Computed values

Within r2SCAN meta-GGA, CeRhAs (space group No. 109) is found to have a calculated density of 8.38 g/cm³, a signed distance to the hull of all other phases (positive above) of 20 meV/atom, an atomization energy per atom of 5.33 eV per atom and a DOS(EF) of 1.32 per eV per atom. Within r2SCAN meta-GGA, LaPdAl₂ (space group No. 63) is found to have a volume of 21.5 Å3/atom. Within r2SCAN meta-GGA, Zr2Ru6B (space group Fm-3m) is found to have a formation energy of -0.39 eV per atom. LaMgIrSi₂ (space group No. 139) was studied in GGA-PBE, where its volume equals 20.1 Å3/atom. Within r²SCAN+rVV10, Mo₃TlSb₃ (space group No. 176) (ISPIN = 1) is found to have a calculated density of 8.11 g/cm³, an atomization energy per atom of 3.97 eV per atom and a DOS(EF) of 0.642 per eV per atom. Within GGA-PBE, Hf₃GeB₅ (space group No. 187) is found to have a compression modulus of 201 GPa. KBa2InTe4 (space group I-42m) was studied in GGA-PBE, where its computed direct band gap equals 1.61 eV. Li₇Ir₆In₃ (space group No. 166) was studied in r2SCAN meta-GGA, where its volume equals 14.4 Å3/atom. Within r²SCAN+rVV10, K₂SnGeF₆ (space group No. 6) is found to have a formation energy of -2.70 eV per atom. Within derived from the RPA on formation and cohesion (on PBEsol's orbitals), LaB₂N₃ (space group No. 189) is found to have a ΔEf per N atom (RPA) of -2.64 eV. CrTcF₆ (space group No. 83) was studied in r²SCAN+U, where its largest atomic magnetic moment equals 2.50 μ_B, its μ_0M_s equals 0.00 T and its magnetic energy difference ΔE = E_other − EFM (lowest-energy other order) equals -67 meV per magnetic atom. Within r2SCAN meta-GGA, Hf₄Mn₅Fe₃ (space group No. 38) is found to have a net spin moment of 0.95 Bohr magnetons per atom. Within GGA-PBE, Zr₉Ni₁₁ (space group No. 87) is found to have a computed E_gap of 0.00 eV. Within r2SCAN meta-GGA, NaPr₂OsO₆ (space group No. 14) is found to have a maximum altermagnetic spin splitting of 0.07 eV, an average altermagnetic spin splitting of 0.014 eV and an energy of the lowest non-altermagnetic order relative to the lowest altermagnetic order of -0.5 meV per magnetic atom. TlCu₂GaTe₄ (space group No. 82) was studied in r2SCAN meta-GGA, where its formation energy equals -0.25 eV per atom. Within r²SCAN+rVV10, Li₂ZnI₄ (space group No. 62) is found to have a formation energy of -1.07 eV per atom. Within r2SCAN meta-GGA, CoMn(CO₃)₂ (space group No. 14) is found to have a calculated density of 3.99 g/cm³, a signed distance to the hull of all other phases (positive above) of 2 meV/atom and an atomization energy per atom of 5.58 eV per atom. CuBS₂ (space group No. 26) was studied in r²SCANh, where its computed E_gap equals 2.19 eV. In experiments on CuBS2 (I-42d), the optical gap is 3.61 eV (at an unstated temperature, by diffuse reflectance, on a powder). Within HSE06 hybrid DFT, NaLiAg2S2 (space group P-4m2) is found to have a computed E_gap of 1.42 eV. Y₂VReN₆ (space group No. 146) was studied in r2SCAN meta-GGA, where its net spin moment equals 0.00 Bohr magnetons per atom. Li7NiN2 (space group R-3m) was studied in r2SCAN meta-GGA, where its calculated density equals 1.63 g/cm³, its signed distance to the hull of all other phases (positive above) equals 39 meV/atom, its atomization energy per atom equals 2.84 eV per atom and its DOS(EF) equals 0.25 per eV per atom. SrLaNiO₄ (space group No. 107) was studied in GGA-PBE, where its formation energy equals -2.34 eV per atom. Within r2SCAN meta-GGA, BaGdCuO₂(BO₃) (space group No. 100) is found to have a formation energy of -2.72 eV per atom. Within GGA-PBE, CsZnSb₂ (space group No. 129) is found to have a volume of 35.5 Å3/atom.